When neutral O at an interstitial site in SnPd6Ca2 (No. 147) (27-site supercell) is calculated with r2SCAN+D3(BJ)-ATM, the N(E) within ~0.4 eV of E_F is 0.394 states/eV per atom.
We ran SevenNet-0 (machine-learned potential) on Fe substituting for Ta in rock-salt TaC (Fm-3m) (1 in 16) and found that its substitution energy is 2.56 eV.
We ran GGA-PBEsol on a (100)-oriented AlGa3Ba surface (No. 107) (d_slab = 13.6 Å) (remark: doubtful) and found that its N(E) within ~0.2 eV of E_F is 0.456 states/eV per atom.
We ran HSE on PdK2Se2 (No. 36) and found that its computed band gap is 2.00 eV.
When a neutral Ge-on-Ag antisite (site 1 of 2) in GaAg2GeTe4 (No. 82) (32-site supercell) is calculated with GGA-PBEsol, the N(E) within ~0.4 eV of E_F is 0.329 states/eV per atom.
We ran PET-OMAD-S (machine-learned potential) on SnRh (No. 194) and found that its V/N is 18.7 Å³ per atom. In experiments on SnRh (P213), the volume is 16.90 Å³/atom (diffraction).
When MoTiNb2C4 (No. 119) is calculated with HSE, the computed band gap is 0.00 eV.
We ran N12 on Cd3ZnCsPAs2 (No. 69) (remark: doubtful: the cell and its end members may not have kept one structure) and found that its mixing enthalpy with respect to P4/mmm CsZn4PAs2 and P4/mmm CsCd4PAs2 is 20.52 meV per atom.
When a (11-20)-oriented Hg2Cd2STe3 surface (No. 160) (d_slab = 4.5 Å) is calculated with r²SCAN, the computed band gap is 1.85 eV.
We ran vdW-DF3-opt2 on a (110)-oriented Zn2La3 surface (No. 139) (d_slab = 7.9 Å) and found that its vacuum work function is 3.30 eV.
When PtIr2 (No. 164) is calculated with HSE (remark: doubtful: it includes the strain energy of another functional's geometry), the E_form is 0.05 eV/atom.
When a (010)-oriented CdAg2SiSSe3 surface (No. 8) (d_slab = 4.1 Å) is calculated with HSE, the avg. NN distance r_NN is 2.349 Å, the film thickness measured between the outermost atomic centers is 3.726 Å and the shortest nearest-neighbor distance is 2.158 Å.
We ran HSEsol on the (11-20) surface of Nb2GaN (P63/mmc) (7.8 Å film) and found that its vacuum work function is 3.72 eV.
We ran DFT-LDA on a Bi dopant on a Pb site (site 2 of 2) in PbO (lead(II) oxide) (No. 186) (1 out of 16) and found that its substitution energy is 0.91 eV.
We ran r2SCAN+rVV10 on a Nb dopant on a W site in MoWSe4 (No. 187) (1 out of 4) and found that its lattice constant a is 3.335 Å, its length of lattice vector c is 12.88 Å, its average distance from the dopant site to its 6 nearest neighbors is 2.564 Å and its change in cell volume per atom is 0.016 %.
We ran DFT-LDA on a neutral Ga vacancy (site 3 of 5) in Ga5N2P2Sb (Cm) (30-atom cell, from the pure elements) (remark: doubtful: it includes the strain energy of another functional's geometry) and found that its E_form is 2.72 eV.